DFT (r2SCAN) gives Sr₂InTaO₆ (I4/m, no. 87) a volumetric mass density of 7.01 g cm⁻³, a ΔE vs. competing phases of 7 meV/atom and a cohesion energy of 6.07 eV/atom.
DD-r2SCANH gives KHSiO₃ (Cmce, no. 64) a theoretical band gap E_g of 9.31 eV.
Experiment gives TiO2 (P42/mnm) a volume of 10.38 Å³/atom (diffraction). DFT (r2SCAN) predicts that rutile TiO₂ (P4₂/mnm, no. 136) has a volume per atom of 10.4 Å³ per atom.
DFT (PBE) gives BaMnSiO₄ (P6₃, no. 173) a volume per atom of 15.8 Å³ per atom.
DFT (PBE) gives CrBO₃ (Pnma, no. 62) a theoretical E_g^dir of 1.39 eV.
DFT (PBE) predicts that PrPtIn (Pnma) (remark: 4f levels left out) has a theoretical band gap E_g of 0.00 eV.
DFT (r2SCAN) gives MnFeGe (P3̄m1, no. 164) a maximum local magnetic moment of 3.74 μ_B, a J_s of 0.50 T, a Fermi-level spin polarization magnitude of 23 % and an energetic preference for ferromagnetism over the lowest-lying alternative ordering of -26 meV per magnetic atom.
r2SCAN+U gives LiLa4CoO8 (Cmmm) a volumetric mass density of 6.82 g cm⁻³ and a ΔE vs. competing phases of -5 meV/atom.
r2SCAN+rVV10 predicts that ZrMn3N (P4/mmm) has an E_form of -0.72 eV/atom.
DFT (r2SCAN) gives Li₆Co₃I₁₄ (P1̄, no. 2) an E_form of -0.77 eV/atom.
DFT (r2SCAN) gives ThGe₂ (I4₁/amd, no. 141) an E_form of -0.55 eV/atom.
r2SCAN+rVV10 gives FeCrReO6 (P-421m) a current spin polarization along the optimal direction of 0.0 %, a maximal altermagnetic spin-splitting energy of 0.00 eV, an average altermagnetic spin splitting of 0.000 eV and a stabilization energy of the best altermagnetic state over the best non-altermagnetic state of -21.1 meV per magnetic atom.